formula, symmetry, functional, remark, result, lab value
Sc5Sn3, P63/mcm, optB88-vdW, -, a-axis lattice constant 8.410 Å; c 6.073 Å, "a = 8.35, c = 6.055 Å (diffraction)"
ZnMn2As2, "P-3m1, #164", rev-vdW-DF2, -, a-axis lattice constant 3.909 Å; c 6.641 Å, "a = 4.099, c = 6.572 Å (diffraction)"
ZrS3, "P21/m, #11", revTPSS, it relaxed far from the starting structure, a-axis lattice constant 5.176 Å; b-axis length 3.627 Å; c 10.428 Å; lattice parameter β 96.52 deg, "a = 5.111, b = 3.618, c = 8.973 Å (powder XRD at room temperature, on the paper's own axes)"
C15 NbCr2, Fd-3m, vdW-DF3-opt2, -, a-axis lattice constant 6.899 Å, a = 6.986 Å (MgCu2 type)
La2MgTiO6, P21/c, RPBE, -, a-axis lattice constant 5.625 Å; b-axis length 5.721 Å; c 9.770 Å; lattice parameter β 125.05 deg, "a = 5.564 Å (powder XRD, on the paper's own axes)"
GaCr2C, "P63/mmc, #194", r2SCAN+rVV10, -, a-axis lattice constant 2.954 Å; c 12.431 Å, "a = 2.884, c = 12.605 Å (powder XRD)"
Hf2Au, I4/mmm, r²SCAN, -, a-axis lattice constant 3.228 Å; c 11.683 Å, "a = 3.231, c = 11.606 Å (C11b)"
AsI3, "R-3, #148", SCAN, it relaxed far from the starting structure, a-axis lattice constant 7.181 Å; c 20.822 Å, "a = 7.209, c = 21.436 Å (diffraction)"
hexagonal MnHoO3, "P63cm, #185", optB86b-vdW, -, a-axis lattice constant 6.068 Å; c 11.460 Å, "a = 6.136, c = 11.42 Å (hexagonal, LuMnO3 type, 298 K, cooled from 1100 °C, X-ray diffraction)"
ZrSe3, "P21/m, #11", MS2, -, a-axis lattice constant 5.410 Å; b-axis length 3.762 Å; c 9.800 Å; lattice parameter β 97.59 deg, "a = 5.415, b = 3.753 Å (monoclinic quasi-1D ZrSe3, 300 K, powder XRD, on the paper's own axes)"
K2Ca(CO3)2, R-3m, BEEF-vdW, -, a-axis lattice constant 5.473 Å; c 18.662 Å, "a = 5.387, c = 18.16 Å (diffraction)"
C15 Ir2La, -, r2SCAN+D4, -, a-axis lattice constant 7.678 Å, "a = 7.694 Å (single crystal, single-crystal X-ray diffraction)"
Nb3Br8, R-3m, HSE, -, a-axis lattice constant 7.101 Å; c 43.709 Å, "a = 7.08, c = 38.975 Å (diffraction)"
MgSrF4, "P21, #4", B3LYP, -, a-axis lattice constant 7.623 Å; b-axis length 17.013 Å; c 7.863 Å; lattice parameter β 104.87 deg, -
9R-BaRuO3, R-3m, GGA-PBE, -, a-axis lattice constant 5.790 Å; c 21.845 Å, "a = 5.747, c = 21.602 Å (9R)"
chalcopyrite MgSiP2, -, r2SCAN0, -, a-axis lattice constant 5.704 Å; c 10.152 Å, "a = 5.72, c = 10.11 Å"